Calculated properties

Task: estimate the DFT (LDA) result for the yttrium scandium chloride YScCl<sub>2</sub> in P2/m.
Answer: theoretical band gap 0.00 eV

Task: estimate the PBE+D3(BJ) result for a 2D slab of Sn<sub>3</sub>Se<sub>4</sub>S<sub>2</sub> in P-1 (1L nanosheet).
Answer: direction-averaged hole mass m<sub>h</sub> (harmonic mean) 0.417 m_0

Q: What does DFT (PBE) give for hexagonal In2AlGaSn8P4 in P-6m2?
A: The electronic density of states near the Fermi level (within about 0.4 eV) is 0.455 states/eV per atom.

Q: What does DFT (r2SCAN) give for rhodochrosite (MnCO3)?
A: The highest spin moment of any atom is 4.563 μ_B.
In experiments on it, the ordered moment is 5 μB (calcite, for Mn).

Q: What does rev-vdW-DF2 give for a sheet of SnSb2Te4 in R-3m (2 layers)?
A: The ionization potential is 4.87 eV.

Task: estimate the LAK result for Pb<sub>Ga</sub> in GaIn<sub>3</sub>Se<sub>2</sub>S<sub>2</sub> in P3m1 (doped at 1 in 4, biaxially strained by -3% in the (0001) plane) (remark: doubtful: it includes the strain energy of another functional's geometry).
Answer: substitution energy E<sub>sub</sub> 1.91 eV

Q: What does PBE+D3(BJ) give for Bi4Sb4Te11Se in Pm?
A: The cell volume per atom is 32.1 A^3/atom.

Task: estimate the r²SCAN+D3(BJ) result for the B<sub>6</sub>P(0001) surface in R-3m (t<sub>film</sub> = 7.9 Å).
Answer: theoretical band gap 1.47 eV
Experiment gives bulk B6P (R-3m) a band gap of 3.35 eV.

Q: What does DFT (PBEsol) give for K<sub>Sr</sub> in strontium ruthenium oxide SrRuO<sub>3</sub> in Imma (1-in-6 replacement)?
A: The electronic density of states near the Fermi level (within about 0.4 eV) is 0.554 states/eV per atom, the spin polarization around the Fermi energy is -4.53 %, the net spin magnetisation per cell is 10.37 μ_B and the highest spin moment of any atom is 0.926 μ_B.

Task: estimate the DFT (PBEsol) result for the (100) surface plane of hafnium zirconium titanium nitride HfZr<sub>2</sub>Ti<sub>3</sub>N<sub>6</sub> in C2/m (t<sub>film</sub> = 14.0 Å).
Answer: surface energy γ 2.70 J/m2

Task: estimate the DFT (PBEsol) result for the La<sub>2</sub>SSe<sub>2</sub>(11-20) surface in P-6m2 (t<sub>film</sub> = 9.3 Å).
Answer: E<sub>vac</sub> − E<sub>CBM</sub> 2.74 eV

Q: What does DFT (PBE) give for the scheelite-type KO<sub>4</sub>I(001) surface (t<sub>film</sub> = 9.7 Å)?
A: The E<sub>vac</sub> − E<sub>CBM</sub> is 5.34 eV.

Task: estimate the DFT (PBE) result for the (100) surface of beta-Sn in I41/amd (14.8 Å film).
Answer: ⟨d<sub>NN</sub>⟩ 3.060 Å, height difference between the highest and lowest nuclei in the film 12.04 Å and smallest interatomic separation 3.059 Å

Q: What does hybrid DFT (HSE06) give for the zirconium titanium oxide Zr<sub>3</sub>TiO<sub>8</sub> in P-43m?
A: The theoretical band gap is 5.08 eV.

Task: estimate the SevenNet-0 (machine-learned potential) result for the indium gold oxide InAu<sub>3</sub>O<sub>2</sub> in Pmma.
Answer: enthalpy of formation -0.30 eV per atom

Q: What does DFT (LDA) give for neutral V<sub>Al</sub> (next to 1 N) in Al<sub>2</sub>Ga<sub>4</sub>N<sub>5</sub>P in P3m1 (relative to the pure elements, supercell of 36 atoms)?
A: The energy of formation is 0.22 eV.

Task: estimate the HSE06+D3(BJ) result for the (11-20) surface of CdScInO4 in R3m (3.5 Å film).
Answer: E<sub>vac</sub> − E<sub>CBM</sub> 3.70 eV

Task: estimate the DFT (PBEsol) result for Pt<sub>3</sub>PdSe<sub>4</sub>S<sub>4</sub> in P-1.
Answer: enthalpy of formation -0.29 eV per atom

Task: estimate the DFT (LDA) result for the (0001) surface of InGaO3 in R-3 (18.6 Å film).
Answer: ionization potential 6.43 eV

Task: estimate the DFT (PBEsol) result for the indium gallium nitride InGaN<sub>2</sub> in P3m1.
Answer: a-axis length 3.354 Å and unit cell dimension c 22.01 Å

Task: estimate the MS2 result for the hafnium titanium nitride HfTi<sub>2</sub>N<sub>3</sub> in P-3m1.
Answer: electronic density of states near the Fermi level (within about 0.4 eV) 0.360 states/eV per atom

Task: estimate the DFT (PBE) result for the ε-CoSi(001) surface (t<sub>film</sub> = 6.6 Å).
Answer: surface energy γ 1.90 J/m2

Task: estimate the AM05 result for the zinc oxide ZnO in I4/mmm (biaxially strained by -0.8% in the (001) plane).
Answer: theoretical largest eigenvalue gap in the neighborhood of the Fermi level 0.889 eV and theoretical energy gap between occupied and unoccupied states 0.889 eV
Experimentally, unstrained ZnO (hexagonal) has a band gap of 3.3 eV (4 K, direct).

Q: What does WC give for neutral V<sub>Sn</sub> in silver tin selenide AgSnSe<sub>2</sub> in R-3m (relative to the pure elements, supercell of 28 atoms) (remark: doubtful: it includes the strain energy of another functional's geometry)?
A: The energy of formation is 2.02 eV.

Q: What does HSE06@PBE give for the (010) surface of monoclinic HfO2 in P21/c (10.4 Å film)?
A: The theoretical band gap is 3.31 eV.
Measurements on bulk HfO2 (monoclinic, P21/c) find a band gap of 5.8 eV.

Q: What does DFT (LDA) give for Fe2Cu4PtNi in Amm2?
A: The magnetization M is 0.85 Bohr magnetons per atom.

Q: What does HSE06@PBE give for the rutile ZnF<sub>2</sub>(001) surface (t<sub>film</sub> = 7.8 Å)?
A: The theoretical band gap is 5.98 eV.
In the lab, bulk ZnF2 (P42/mnm) shows a band gap of 7.0 eV.

Q: What does PW91 give for the titanium tantalum oxide TiTa<sub>3</sub>O<sub>8</sub> in P2/m?
A: The electronic density of states near the Fermi level (within about 0.4 eV) is 0.445 states/eV per atom, the spin polarization around the Fermi energy is 14.77 % and the highest spin moment of any atom is 0.340 μ_B.

Q: What does DFT (PBE) give for neutral V<sub>As</sub> in In<sub>2</sub>SbAs in P-4m2 (relative to the pure elements, supercell of 32 atoms)?
A: The energy of formation is 2.15 eV.

Q: What does r²SCAN+D3(BJ) give for neutral V<sub>N</sub> in sinoite (Si<sub>2</sub>N<sub>2</sub>O) (relative to the pure elements, supercell of 30 atoms) (remark: doubtful: it includes the strain energy of another functional's geometry)?
A: The energy of formation is 6.14 eV.

Q: What does HSE06@PBE give for neutral V<sub>O</sub> (site 4 of 4) in hafnium zirconium oxide HfZrO<sub>4</sub> in Pc (24-atom simulation cell)?
A: The theoretical largest eigenvalue gap in the neighborhood of the Fermi level is 3.249 eV and the theoretical energy gap between occupied and unoccupied states is 2.123 eV.

Task: estimate the DFT (PBE) result for the R-Nb<sub>2</sub>O<sub>5</sub>(100) surface (t<sub>film</sub> = 13.0 Å).
Answer: E<sub>vac</sub> − E<sub>CBM</sub> 4.39 eV
In the lab, Nb2O5 (phase not stated) shows an electron affinity of 4.25 eV.